crystal & symmetry & case & theory & result & expt. \\
\hline
SiGe & P-3m1 & uniaxially strained by +2.4% along [0001] & DFT (PBEsol) & VRH shear modulus G 52.27 GPa; Hill-averaged Young's modulus 127.1 GPa; elastic constant C$_{11}$ 155.5 GPa; elastic constant C$_{12}$ 45.05 GPa; elastic constant C$_{13}$ 25.05 GPa; elastic constant C$_{33}$ 168.2 GPa & - \\
W$_2$RuPt & Pmm2 & - & PET-OMAD-S (machine-learned potential) & VRH shear modulus G 135.9 GPa; Hill-averaged Young's modulus 354.8 GPa; VRH Poisson's ratio 0.306; polycrystalline longitudinal sound velocity 5.101 km s⁻¹; S-wave velocity of the polycrystalline material 2.698 km s⁻¹; θ$_D$ from elastic constants 366.0 K & - \\
copper & - & - & MACE-MPA-0 (machine-learned potential) & VRH shear modulus G 45.76 GPa; Hill-averaged Young's modulus 122.9 GPa; elastic constant C$_{11}$ 157.6 GPa; elastic constant C$_{12}$ 117.4 GPa; elastic constant C$_{44}$ 78.57 GPa; VRH Poisson's ratio 0.343 & shear modulus 45.5 GPa (polycrystal, 291 K, worked, oscillation method), Young's modulus 124 GPa (bulk), C11 169 GPa (fcc), C12 121.4 GPa (single crystal, 300 K), C44 75 GPa (cubic, single crystal, 298 K), Poisson's ratio 0.35 (fcc, 293 K) \\
platinum(II) sulfide & P4$_2$/mmc & under 3 GPa pressure & DFT (PBEsol) & VRH shear modulus G 31.82 GPa; Hill-averaged Young's modulus 89.64 GPa; elastic constant C$_{11}$ 224.6 GPa; elastic constant C$_{12}$ 76.40 GPa; elastic constant C$_{13}$ 156.6 GPa & - \\
B3 beryllium telluride & - & under 4 GPa pressure & DFT-LDA & VRH shear modulus G 46.55 GPa; Hill-averaged Young's modulus 117.0 GPa; elastic constant C$_{11}$ 124.4 GPa; elastic constant C$_{12}$ 57.99 GPa; elastic constant C$_{44}$ 58.37 GPa & BeTe (F-43m): C11 89 GPa (film, Raman frequencies of folded acoustic phonons) \\
MgCdSe2 & R-3m & - & DFT (PBEsol) & VRH shear modulus G 36.21 GPa; Hill-averaged Young's modulus 92.22 GPa; elastic constant C$_{11}$ 117.5 GPa; elastic constant C$_{12}$ 41.18 GPa; elastic constant C$_{13}$ 45.10 GPa & - \\
MgGeSe$_3$ & R-3 & - & PET-OMAD-S (machine-learned potential) & VRH shear modulus G 21.99 GPa; Hill-averaged Young's modulus 58.89 GPa; elastic constant C$_{11}$ 103.3 GPa; elastic constant C$_{12}$ 50.15 GPa; elastic constant C$_{13}$ 40.50 GPa; elastic constant C$_{33}$ 84.41 GPa & - \\
Ga$_2$AlSb$_3$ & P3m1 & - & PET-OMAD-S (machine-learned potential) & VRH shear modulus G 27.26 GPa; Hill-averaged Young's modulus 68.84 GPa; elastic constant C$_{11}$ 89.82 GPa; elastic constant C$_{12}$ 30.10 GPa; elastic constant C$_{13}$ 24.57 GPa; elastic constant C$_{33}$ 97.02 GPa & - \\
cubic BaCl2 & Fm-3m & - & DFT (PBEsol) & VRH shear modulus G 12.92 GPa; Hill-averaged Young's modulus 34.37 GPa; elastic constant C$_{11}$ 56.11 GPa; elastic constant C$_{12}$ 22.36 GPa; elastic constant C$_{44}$ 10.80 GPa & - \\
HfPtSi & F-43m & - & PET-OMat-S (machine-learned potential) & VRH shear modulus G 74.32 GPa; Hill-averaged Young's modulus 195.7 GPa; elastic constant C$_{11}$ 260.6 GPa; elastic constant C$_{12}$ 136.2 GPa; elastic constant C$_{44}$ 83.73 GPa; VRH Poisson's ratio 0.317 & - \\
gallium antimonide & - & biaxial ε$_∥$ = -3.6%, (001) plane & DFT (PBEsol) & VRH shear modulus G 31.47 GPa; Hill-averaged Young's modulus 80.89 GPa; energy relative to the unstrained structure 21.75 meV/atom; direction-averaged in-plane stress σ$_{ip}$ (positive for tension) -3.496 GPa; VRH Poisson's ratio 0.285; polycrystalline longitudinal sound velocity 4.245 km s⁻¹ & unstrained GaSb (F-43m): shear modulus 34 GPa (polycrystal, 298 K), Poisson's ratio 0.248 (isotropic average of measured elastic constants), longitudinal speed of sound 4.26 km/s (298 K); unstrained GaSb (cubic, F-43m): Young's modulus 76 GPa (298 K) \\
LaLiGe & P63mc & - & DFT (PBEsol) & VRH shear modulus G 38.47 GPa; Hill-averaged Young's modulus 93.78 GPa; elastic constant C$_{11}$ 110.9 GPa; elastic constant C$_{12}$ 32.27 GPa; elastic constant C$_{13}$ 34.49 GPa; elastic constant C$_{33}$ 80.74 GPa & - \\
AuGaO$_2$ & P6$_3$/mmc & - & PET-OMAD-S (machine-learned potential) & VRH shear modulus G 61.16 GPa; Hill-averaged Young's modulus 163.5 GPa; elastic constant C$_{11}$ 244.5 GPa; elastic constant C$_{12}$ 96.55 GPa; elastic constant C$_{13}$ 108.6 GPa; elastic constant C$_{33}$ 436.6 GPa & - \\
antifluorite lithium sulfide & Fm-3m & under 20 GPa pressure & DFT (PBEsol) & VRH shear modulus G 45.32 GPa; Hill-averaged Young's modulus 119.6 GPa; elastic constant C$_{11}$ 160.7 GPa; elastic constant C$_{12}$ 85.72 GPa; elastic constant C$_{44}$ 51.44 GPa & - \\
ZnCd3Se4 & Cm & - & Stillinger-Weber (force field) & VRH shear modulus G 31.60 GPa; Hill-averaged Young's modulus 80.10 GPa; highest Γ-point phonon frequency of the simulation cell 303.2 cm⁻¹; excess enthalpy over a mechanical mixture of P63mc CdSe and P63mc ZnSe 13.33 meV/atom; VRH Poisson's ratio 0.268; polycrystalline longitudinal sound velocity 4.197 km s⁻¹ & - \\
smithsonite (zinc carbonate) & R-3c & - & PET-OMAD-S (machine-learned potential) & VRH shear modulus G 58.07 GPa; Hill-averaged Young's modulus 151.1 GPa; elastic constant C$_{11}$ 257.5 GPa; elastic constant C$_{12}$ 106.8 GPa; elastic constant C$_{13}$ 72.71 GPa; elastic constant C$_{33}$ 163.1 GPa & - \\
HfNb3N4 & P-6m2 & - & PET-MAD-S 1.6 (machine-learned potential) & VRH shear modulus G 181.9 GPa; Hill-averaged Young's modulus 438.4 GPa; elastic constant C$_{11}$ 497.9 GPa; elastic constant C$_{12}$ 163.2 GPa; elastic constant C$_{13}$ 82.98 GPa; elastic constant C$_{33}$ 574.5 GPa & - \\
rock salt yttrium monosulfide & Fm-3m & under 0.5 GPa pressure & PET-OMAD-S (machine-learned potential) & VRH shear modulus G 41.33 GPa; Hill-averaged Young's modulus 108.8 GPa; elastic constant C$_{11}$ 251.0 GPa; elastic constant C$_{12}$ 22.60 GPa; elastic constant C$_{44}$ 17.51 GPa; VRH Poisson's ratio 0.316 & YS (Fm-3m) at ambient pressure: shear modulus 48.88 GPa (single crystal, isotropic average of ultrasonic single-crystal elastic constants), Young's modulus 125.5 GPa (single crystal, isotropic average of ultrasonic single-crystal elastic constants), C11 250 GPa, C12 20 GPa, C44 30 GPa, Poisson's ratio 0.284 (single crystal, isotropic average of ultrasonic single-crystal elastic constants) \\
cubic potassium calcium fluoride & - & - & DFT (PBEsol) & VRH shear modulus G 26.74 GPa; Hill-averaged Young's modulus 68.73 GPa; elastic constant C$_{11}$ 121.2 GPa; elastic constant C$_{12}$ 19.34 GPa; elastic constant C$_{44}$ 16.85 GPa & - \\
CdO & Fm-3m & - & DFT (PBEsol) & VRH shear modulus G 48.27 GPa; Hill-averaged Young's modulus 130.4 GPa; elastic constant C$_{11}$ 214.4 GPa; elastic constant C$_{12}$ 111.6 GPa; elastic constant C$_{44}$ 46.26 GPa; VRH Poisson's ratio 0.351 & - \\
rock salt lead telluride & - & - & DFT (PBEsol) & VRH shear modulus G 27.32 GPa; Hill-averaged Young's modulus 68.23 GPa; elastic constant C$_{11}$ 126.3 GPa; elastic constant C$_{12}$ 4.73 GPa; elastic constant C$_{44}$ 14.92 GPa; highest Γ-point phonon frequency of the simulation cell 81.71 cm⁻¹ & shear modulus 21.1 GPa (rock salt, ultrasonic sound velocity), Young's modulus 54.1 GPa (300 K, ultrasonic pulse-echo), C11 107.2 GPa (302 K, ultrasonic pulse-echo), C12 7.7 GPa (altaite, 298 K), C44 13 GPa (302 K, ultrasonic pulse-echo) \\
zinc selenide & - & under 2 GPa pressure & DFT (PBEsol) & VRH shear modulus G 28.61 GPa; Hill-averaged Young's modulus 76.13 GPa; elastic constant C$_{11}$ 97.87 GPa; elastic constant C$_{12}$ 63.25 GPa; elastic constant C$_{44}$ 40.06 GPa & ZnSe (F-43m) at ambient pressure: shear modulus 28.5 GPa (polycrystal), Young's modulus 67 GPa (polycrystal, standard CVD), C11 85.9 GPa (295 K, ultrasonic pulse echo), C44 44.1 GPa (298 K); ZnSe (cubic, F-43m) at ambient pressure: C12 50.2 GPa (single crystal, 298 K) \\
Li$_2$ZnGe & F-43m & - & DFT (PBEsol) & VRH shear modulus G 44.05 GPa; Hill-averaged Young's modulus 104.2 GPa; elastic constant C$_{11}$ 87.03 GPa; elastic constant C$_{12}$ 38.60 GPa; elastic constant C$_{44}$ 65.72 GPa; VRH Poisson's ratio 0.183 & - \\
EuGe2-type strontium digermanide & - & - & DFT (PBEsol) & VRH shear modulus G 29.79 GPa; Hill-averaged Young's modulus 74.81 GPa; elastic constant C$_{11}$ 102.2 GPa; elastic constant C$_{12}$ 36.19 GPa; elastic constant C$_{13}$ 31.08 GPa; elastic constant C$_{33}$ 68.22 GPa & - \\